{"compound": "cuprostibite (dicopper antimonide)", "method": "r2SCAN+SOC", "cell volume per atom [Å^3/atom]": 16.2, "experimental value": "volume = 16.28 Å³/atom (diffraction)"}
{"compound": "In3PAs2", "space_group": "Cmc21", "method": "GGA-PBEsol", "bulk modulus B [GPa]": 58}
{"compound": "Pb2HgSe3", "space_group": "P-3m1", "system": "under 6 GPa", "method": "AM05", "cell volume per atom [Å^3/atom]": 24.4}
{"compound": "Ba2TiSnO6", "space_group": "Amm2", "system": "+2.4% [100] uniaxial strain, lateral dimensions fixed", "method": "GGA-PBEsol", "E_strained − E_unstrained [meV/atom]": 6.098, "applied uniaxial stress (σ > 0 for tension) [GPa]": 6.219}